DFT-PBEsol run on Pb2Zr3O8 (C2/m), +1.5% biaxial strain in the (010) plane, other dimensions held finished: calculated energy band gap = 3.18 eV
DFT-r2SCAN run on MgCdSe2 (Amm2), at the lattice parameters of MgCdTe2 finished: calculated energy band gap = 1.44 eV
v2-sregTM run on CsKAu2Cl8 (C2) finished: calculated energy band gap = 2.22 eV
HISS run on InPd4BiSb2 (Cm), Cm atomic arrangement finished: calculated energy band gap = 0.00 eV
evGW0@PBEsol run on Rb2MgIBr3 (Immm) finished: calculated energy band gap = 5.78 eV
DFT-PBEsol run on FeInSi2 (Cmcm) finished: calculated energy band gap = 0.00 eV
TASK run on Ge2CdS2Te (P-3m1) finished: calculated energy band gap = 0.69 eV
DFT-PBEsol run on Ag5Se2Cl (C2/m) (remark: doubtful: it relaxed to a cell whose proportions differ from the given one's by over 8%) finished: calculated energy band gap = 0.63 eV
r²SCAN+D3(BJ) run on SnPt3Te8 (P-3m1), under biaxial strain of +2% in the (0001) plane, other dimensions fixed finished: calculated energy band gap = 0.00 eV
DFT-HSE06 run on beta-tin monosulfide (Cmcm), ε_[010] = +0.8%, uniaxial finished: calculated energy band gap = 0.58 eV [measured: unstrained SnS (Pnma): band gap 1.01 eV (powder, diffuse reflectance spectroscopy)]
DFT-PBEsol run on Hg3Zn2Se5 (Cm), +2% uniaxial strain along [100] finished: calculated energy band gap = 0.00 eV
HISS run on MnCo2Ge (Fm-3m), (111) in-plane biaxial strain of +1% finished: calculated energy band gap = 0.00 eV [measured: unstrained MnCo2Ge (L21 Heusler, Fm-3m): band gap 0 eV (metallic, no gap)]
DFT (LDA) run on C18H10Cl2O2Se2 (P2_1/c) finished: calculated energy band gap = 1.09 eV
DFT-HSE06 run on antimony trisulfide (P2_1/m) finished: calculated energy band gap = 1.62 eV [measured: Sb2S3 (orthorhombic): band gap 1.7 eV (0 K, approximate)]
TPSS run on Cr4CoRh (F-43m) finished: calculated energy band gap = 0.00 eV
DFT-PBEsol run on Ca2CoZnO6 (C2/m), on the lattice of Ca2IrZnO6 finished: calculated energy band gap = 0.00 eV
DFT-r2SCAN run on Ti2Ir2Zn (P4/mbm), at the lattice parameters of Hf2Ir2Zn finished: calculated energy band gap = 0.00 eV
DFT-HSE06 run on Hf3ZrO8 (Amm2) finished: calculated energy band gap = 6.09 eV
DFT-HSE06 run on B7N3P3As (Imm2), +2.4% uniaxial strain along [001], other dimensions held finished: calculated energy band gap = 1.27 eV
DFT-HSE06 run on Y3Mg4Al2 (C2/m), at the lattice parameters of Y3In4Al2 finished: calculated energy band gap = 0.00 eV
M06-SX run on WRu5Al4 (P4/mmm), at 5 GPa finished: calculated energy band gap = 0.00 eV
LDA (VWN) run on TlSbSe2 (R-3m) finished: calculated energy band gap = 0.00 eV [measured: TlSbSe2 (monoclinic, P21): band gap 0.82 eV (single crystal)]
DFT-HSE06 run on Hf2Ti7C6 (P1) finished: calculated energy band gap = 0.00 eV
DFT-PBEsol run on Zr8Au4Zn3Hg (Immm) finished: calculated energy band gap = 0.00 eV